DFT results

Compound  Space group  System  Method  Remark  Result  observed
WO₂  P4₂/mnm, No. 136  on the lattice of RuO2  AM05  -  DOS near EF (about ±0.2 eV) 0.726 states/eV per atom  -
In5Sn  R32  +2% biaxial strain in the (0001) plane, other dimensions held  PBE+SOC  -  direction-averaged in-plane stress σip (positive for tension) 1.302 GPa  -
BAlP₂  P3m1, No. 156  -  GGA-PBEsol  doubtful  static dielectric constant ε0 11  -
Hf₃S₅Se  -  two-dimensional (2D) nanosheet, +0.75% biaxial strain in its plane  HSE  -  valence band maximum below the vacuum level 6.8 eV  -
SnTe  Cmcm  -  rev-vdW-DF2  -  a-axis lattice constant 4.510 Å; lattice constant b 12.38 Å; c lattice constant 4.565 Å; calculated density 6.421 g cm⁻³; nearest-neighbor distance averaged over all atoms 2.945 Å; shortest Te–X distance (X in the first shell) 2.945 Å  SnTe (Fm-3m): density = 6.15 g/cm³ (solid at the melting point)
Mg3Zn3SSe5  Cm  +2.25% biaxial strain in the (001) plane  LDA  -  orientationally averaged effective hole mass (harmonic average) 0.375 m₀; energy relative to the unstrained structure 7.620 meV atom⁻¹; direction-averaged in-plane stress σip (positive for tension) 2.253 GPa  -
NiCo₅Fe₄  P4/mmm, No. 123  +1.5% uniaxial strain along [100]  GGA-PBEsol  -  net magnetic moment μ 2.0 μB/atom  -
elpasolite Cs2LiYCl6  Fm-3m  -  PET-OMat-S (machine-learned potential)  -  cell volume per atom 30 Å3/atom  volume = 28.82 Å³/atom (diffraction)
Cu₂AgCo₂  R-3m, No. 166  -  EAM (force field)  -  Voigt–Reuss–Hill shear modulus 36.46 GPa; Hill-averaged Young's modulus 99.96 GPa; elastic constant C11 189.2 GPa; elastic constant C12 100.7 GPa; elastic constant C13 86.49 GPa; elastic constant C33 237.6 GPa  -
Sr2OS  R-3m  -  GGA-PBEsol  doubtful  E_f -2.4 eV atom⁻¹  -
ReW₃Ta₂  Cmm2, No. 35  -  optB88-vdW  -  cell volume per atom 16 Å3/atom  -
RuCuAl4  I422  +0.5% uniaxial strain along [110]  PW91  -  calculated band gap 0.0 eV  -